DFT results

[r²SCAN] FeCoC (P2/m), spins up-down-up-down: magnetic moment = 0.00 μ_B/atom
[r²SCAN] ZrNbFe2Ir2Ga2 (P-4m2): magnetic moment = 0.13 μ_B/atom
[PBEsol] Ni2MnGa (Fm-3m): magnetic moment = 1.00 μ_B/atom [lab value: saturation moment per atom 1 μB (bulk samples)]
[LDA (VWN)] Nb2Fe3Ni (R-3m), magnetic ordering: UUD: magnetic moment = 0.00 μ_B/atom
[PBEsol] Cr2Ru (P-3m1) (remark: doubtful): magnetic moment = 0.43 μ_B/atom
[LDA] Sr3TiFe2O9 (P4/mmm): magnetic moment = 0.45 μ_B/atom
[PBEsol+SOC] UIr (P2_1/c), ε_[010] = +3%, uniaxial (remark: doubtful): magnetic moment = 0.41 μ_B/atom [lab value: unstrained UIr (P21/c): net moment 0.25 μB/atom]
[r²SCAN] Ti4Co5Al (P4/mmm): magnetic moment = 0.38 μ_B/atom
[LDA] Ba2CuFeO3S (P4/nmm): magnetic moment = 0.56 μ_B/atom
[HSE06] Rb2MnF5 (P4/mmm): magnetic moment = 0.50 μ_B/atom
[PBEsol] HfMnCoPt (Pmmm), -0.5% isotropic strain within the (001) plane: magnetic moment = 0.94 μ_B/atom
[PBEsol] FrKMnF5 (Pmmm), [001]–[100] shear strain: +5.4%: magnetic moment = 0.00 μ_B/atom
[HSE06] Ba2RuFeO6 (I4/mmm): magnetic moment = 0.80 μ_B/atom
[r²SCAN] Co2Pt2Ni (Imm2): magnetic moment = 1.06 μ_B/atom
[BLYP] CrNi7 (Fm-3m): magnetic moment = 0.57 μ_B/atom
[PBEsol] LaFe (Cmcm) (remark: doubtful: it relaxed to a cell whose proportions differ from the given one's by over 8%): magnetic moment = 0.48 μ_B/atom
[LDA] Mn3Si (Pm-3m), at the lattice parameters of Mn3Ge: magnetic moment = 1.15 μ_B/atom
[PBEsol] Cu3Co4Ni5 (Pmm2), 20 GPa: magnetic moment = 0.75 μ_B/atom
[r2SCAN-L] AgFeO2 (P6_3/mmc), up-down-up-down spin configuration: magnetic moment = 0.00 μ_B/atom
[PBEsol] ErAlH6 (R-3m): magnetic moment = 0.37 μ_B/atom
[PBEsol] Ba2Fe3O5 (Cmmm), at the lattice parameters of Ba2Cu3O5: magnetic moment = 0.94 μ_B/atom
[HSE06] ordered PuSe0.25S0.75 (Pm-3m), +0.8% isotropic strain within the (001) plane: magnetic moment = 2.82 μ_B/atom
[HSE06] Rb3CrO8 (I-42m), on the lattice of K3CrO8: magnetic moment = 0.08 μ_B/atom
[r²SCAN] Sm2O2Se (P-3m1): magnetic moment = 2.00 μ_B/atom